{"compound": "ScPdNi4", "space_group": "F-43m", "system": "-3% uniaxial strain along [110]", "method": "SevenNet-0 (machine-learned potential)", "lowest zone-center optical phonon frequency (negative if imaginary) [cm-1]": 77.16}
{"compound": "LaFClI", "space_group": "R3m", "system": "-1.5% biaxial strain in the (0001) plane", "method": "PBEsol+D3", "strain-induced change in total energy [meV per atom]": 5.054, "average in-plane stress (σxx + σyy)/2 (tensile > 0) [GPa]": -2.125}
{"compound": "PtAgZn6", "space_group": "P-6m2", "method": "DFT-HSE06", "E_f [eV atom⁻¹]": -0.25}
{"compound": "Ca3AlGa2Si2NbO14", "space_group": "C2", "method": "DFT-PBEsol", "calculated electronic band gap [eV]": 3.77}
{"compound": "ScAl4P5", "space_group": "I-4", "method": "DFT-r2SCAN", "atomic volume [Å³ per atom]": 21.6}
{"compound": "CsZnTlF4", "space_group": "I4mm", "system": "+2% uniaxial strain along [001]", "method": "DFT-PBEsol", "strain-induced change in total energy [meV per atom]": 0.366, "tension-positive uniaxial stress [GPa]": 0.620}
{"compound": "Cd2PCl2", "space_group": "C2/m", "method": "MS0", "remark": "doubtful", "hole effective mass (harmonic mean over directions) [m_e]": 1.007}
{"compound": "ScAu5", "space_group": "P4/mmm", "method": "DFT-PBEsol", "bulk resistivity × MFP, c direction [10⁻¹⁶ Ω m²]": 14.71}
{"compound": "TiCuCoAl", "space_group": "F-43m", "method": "DFT-PBEsol", "compression modulus [GPa]": 173}
{"compound": "ZrPd3Au2", "space_group": "Cmmm", "method": "optB86b-vdW", "remark": "doubtful: it includes the strain energy of another functional's geometry", "E_f [eV atom⁻¹]": -0.58}
{"compound": "TiCrSi3C5", "space_group": "P3m1", "method": "HSEsol", "remark": "without LO-TO splitting", "highest Γ-point phonon frequency [cm-1]": 857}
{"compound": "Cu2GaZn3", "space_group": "P-4m2", "method": "DFT-HSE06", "E_f [eV atom⁻¹]": 0.04}
{"compound": "ordered In0.5Ga0.25Al0.25Sb0.5P0.5", "space_group": "P1", "method": "WC", "remark": "doubtful: it includes the strain energy of another functional's geometry", "mixing energy relative to In2GaAlP4 and In2GaAlSb4 in the I-4 structure [meV per atom]": 23.97}
{"compound": "Ti6O", "space_group": "P-31m", "system": "+3.6% uniaxial strain along [0001]", "method": "GFN1-xTB (tight binding)", "lowest zone-center optical phonon frequency (negative if imaginary) [cm-1]": 148.5}
{"compound": "Hf2SnGeO8", "space_group": "Cmmm", "method": "DFT-r2SCAN", "atomic volume [Å³ per atom]": 11.6}
{"compound": "GaAl2PBi2", "space_group": "P3m1", "method": "DFT-PBEsol", "elastic stiffness coefficient c33 [GPa]": 102.9, "elastic stiffness coefficient c44 [GPa]": 22.46, "Hill-averaged Poisson ratio": 0.290, "polycrystalline P-wave velocity [km/s]": 3.792, "polycrystalline transverse sound velocity [km/s]": 2.061, "ΘD (elastic) [K]": 225.8}
{"compound": "MnNiO2", "space_group": "Cmmm", "system": "at 8 GPa", "method": "DFT-PBEsol", "lowest zone-center optical phonon frequency (negative if imaginary) [cm-1]": -125.9}
{"compound": "KHF2", "space_group": "R-3m", "method": "DFT (LDA)", "calculated electronic band gap [eV]": 6.41}
{"compound": "Hf4PdAl", "space_group": "I422", "method": "rVV10", "E_f [eV atom⁻¹]": -0.33}
{"compound": "HfMoC2", "space_group": "P63/mmc", "method": "DFT-HSE06", "calculated electronic band gap [eV]": 0.00}
{"compound": "VSn3S5Se3", "space_group": "Pm", "method": "HISS", "maximum spin magnetic moment on a single atom [μB]": 1.293}
{"compound": "InGaSTe2", "space_group": "Cc", "system": "-1.5% biaxial strain in the (001) plane", "method": "DFT (LDA)", "atomic volume [Å³ per atom]": 28.7}
{"compound": "Mg3Sc2Os", "space_group": "P4/mmm", "method": "DFT-HSE06", "remark": "without LO-TO splitting", "highest Γ-point phonon frequency [cm-1]": 316}
{"compound": "Sb2Se2Te", "space_group": "R3m", "system": "-2.4% uniaxial strain along [1-100]", "method": "rVV10", "atomic volume [Å³ per atom]": 29.8, "experiment": "unstrained Sb2Se2Te (R3m): volume = 28.79 Å³/atom (diffraction)"}